{"formula": "InAl4Sb5", "sg": "No. 44", "case": "neutral Al monovacancy (V_Al)", "xc": "r2SCAN+rVV10", "total magnetic moment change ΔM upon vacancy formation [Bohr magnetons]": 0.79}
{"formula": "Ca2Hf7O16", "sg": "No. 148", "xc": "r2SCAN+rVV10", "shear modulus [GPa]": 101, "Young's modulus of elasticity [GPa]": 259}
{"formula": "HfTiCu", "sg": "P4/nmm", "case": "(001) surface", "xc": "r2SCAN", "surface energy [J/m2]": 1.90}
{"formula": "AuBi", "sg": "No. 194", "xc": "HSE06", "calculated band gap [eV]": 0.00}
{"formula": "KAs", "sg": "No. 19", "xc": "r2SCAN+rVV10", "density [g/cc]": 3.11, "ΔE vs. competing phases [meV per atom]": -26, "cohesive energy [eV/atom]": 2.58}
{"formula": "Hf3O", "sg": "No. 167", "case": "(0001)-oriented surface", "xc": "RPA, on RPBE's structures", "ΔE_ads of CO at the RPA level [eV]": -2.63}
{"formula": "Na3GdI2Br4", "sg": "C2", "xc": "r2SCAN", "formation energy per atom [eV/atom]": -1.80}
{"formula": "P4Se4", "sg": "No. 14", "case": "(120)-oriented surface", "xc": "r2SCAN+rVV10", "surface energy [J/m2]": 0.20}
{"formula": "Y2AgCd", "sg": "No. 123", "xc": "r2SCAN", "magnetization M [Bohr magnetons per atom]": 0.00}
{"formula": "ThSiO4", "sg": "No. 14", "xc": "HSE06", "calculated minimum direct band gap [eV]": 7.03}
{"formula": "Bi2(SeO3)2(SeO4)", "sg": "No. 15", "xc": "r2SCAN", "mean atomic volume [Å³ per atom]": 15.0, "measured": "volume 14.59 Å³/atom (173 K, diffraction)"}
{"formula": "Mg8PdPt2", "sg": "No. 71", "case": "(013)-oriented surface", "xc": "r2SCAN", "work function [eV]": 3.38}
{"formula": "cubic ZrN", "xc": "r2SCAN, from the elastic constants", "vL (polycrystal) [km s⁻¹]": 8.08, "polycrystalline shear wave velocity vs [km s⁻¹]": 4.65, "ΘD (elastic) [K]": 666, "measured": "Debye temperature 515 K (B1, calorimetric, computed per mole of metal atoms, not per mole of all atoms, low-temperature specific heat)"}
{"formula": "BaMn2O4", "sg": "No. 11", "xc": "r2SCAN+rVV10", "mean atomic volume [Å³ per atom]": 13.6}
{"formula": "stannite Cu2ZnSiS4", "sg": "No. 121", "case": "(001)-oriented surface", "xc": "r2SCAN", "remark": "may be polar", "surface energy [J/m2]": 1.50}
{"formula": "HfTiO4", "sg": "P21212", "xc": "r2SCAN", "mean atomic volume [Å³ per atom]": 11.2}
{"formula": "CaLa2Se4", "sg": "No. 122", "xc": "HSE06", "calculated band gap [eV]": 2.58}
{"formula": "PrHf4N6", "sg": "No. 63", "xc": "r2SCAN", "formation energy per atom [eV/atom]": -1.91}
{"formula": "Ba2ZnO3", "sg": "No. 15", "xc": "derived from the study of a defect (r2SCAN, against HSE06's band edges), and from the study of self-trapping (r2SCAN, with the carrier's self-interaction removed)", "reaction energy for replacement of a hole by a proton [eV]": -0.98}
{"formula": "AgMg2AlTe4", "sg": "No. 121", "case": "neutral Mg monovacancy (V_Mg), Mg-rich", "xc": "r2SCAN+rVV10", "ΔEf [eV]": 3.90}
{"formula": "La2IrO6", "sg": "No. 14", "xc": "r2SCAN", "magnetization M [Bohr magnetons per atom]": 0.00}
{"formula": "ScMoO4", "sg": "No. 2", "xc": "DD-RSH-CAM with spin-orbit coupling", "calculated band gap [eV]": 2.32}
{"formula": "alpha-GaGeTe", "xc": "r2SCAN+rVV10", "density [g/cc]": 5.40, "cohesive energy [eV/atom]": 3.48, "measured": "density 5.3 g/cm³ (rhombohedral, directly measured, below X-ray density)"}
{"formula": "TbAl3", "sg": "No. 166", "xc": "r2SCAN", "remark": "4f moments left out", "magnetization M [Bohr magnetons per atom]": 0.00}